Formula	Symmetry	Functional	Result	lab value
LiCa3NbN4	P-1	HSE06 hybrid DFT	theoretical min. direct gap 3.29 eV	-
K₃(CO₃)F	R3̄c	HSE06 hybrid DFT	theoretical min. direct gap 5.87 eV	-
YCuZnP₂	P3m1	HSE06 hybrid DFT	theoretical min. direct gap 1.40 eV	-
RbK3Br4	Pm-3m	HSE06 hybrid DFT	theoretical min. direct gap 5.60 eV	-
Cs₂BrCl₅	R3̄m	HSE06 hybrid DFT	theoretical min. direct gap 4.02 eV; crystallographic density Dx 3.12 g/cm3	-
antifluorite sodium selenide	-	HSE06 hybrid DFT	theoretical min. direct gap 3.00 eV	-
BaGa₂Se₄	Cccm	r2SCAN+rVV10	theoretical min. direct gap 2.31 eV	-
YSBr	Pmmn	HSE06 hybrid DFT	theoretical min. direct gap 3.84 eV	-
Ag2ZnI4	I-4	HSE06 hybrid DFT	theoretical min. direct gap 3.16 eV	-
Li4SrN2	I41/amd	HSE06 hybrid DFT	theoretical min. direct gap 2.08 eV	-
KVOF₄	P2₁/c	HSE06 hybrid DFT	theoretical min. direct gap 5.39 eV	-
wolframite-type scandium tantalate	P2/c	r2SCAN+rVV10	theoretical min. direct gap 4.69 eV	-
NaSb	P2₁/c	HSE06 hybrid DFT	theoretical min. direct gap 1.08 eV	band gap = 0.82 eV
PdAsP	C2	HSE06 hybrid DFT	theoretical min. direct gap 1.17 eV	-
Li₂TiTeO₆	Pnn2	HSE06 hybrid DFT	theoretical min. direct gap 4.33 eV; theoretical band gap in the presence of spin-orbit coupling 4.34 eV; crystallographic density Dx 4.56 g/cm3; E_compound − E_competing phases -8 meV atom⁻¹	band gap = 3.67 eV
perovskite cesium calcium hydride	-	HSE06 hybrid DFT	theoretical min. direct gap 4.29 eV	-
Li₄ZnAs₂	R3m	HSE06 hybrid DFT	theoretical min. direct gap 1.27 eV	-
KNi₂S₃	R3̄m	HSE06 hybrid DFT	theoretical min. direct gap 1.40 eV	-
LiCuBr₂	I4̄2d	HSE06 hybrid DFT	theoretical min. direct gap 3.49 eV	-
Ag2HgI4	Pmn21	r2SCAN meta-GGA	theoretical min. direct gap 1.68 eV	Ag2HgI4 (I-4): band gap = 2.45 eV (nanostructure, diffuse reflectance)
KN₃ (potassium azide)	C2/m	HSE06 hybrid DFT	theoretical min. direct gap 5.74 eV	-
Ag₂TaNbO₆	C2/m	HSE06 hybrid DFT	theoretical min. direct gap 3.24 eV; theoretical band gap in the presence of spin-orbit coupling 3.20 eV	-
KMnSb	P4/nmm	HSE06 hybrid DFT	theoretical min. direct gap 1.77 eV	-
LiCuS	R3̄m	HSE06 hybrid DFT	theoretical min. direct gap 2.35 eV; crystallographic density Dx 3.88 g/cm3; E_compound − E_competing phases 17 meV atom⁻¹	-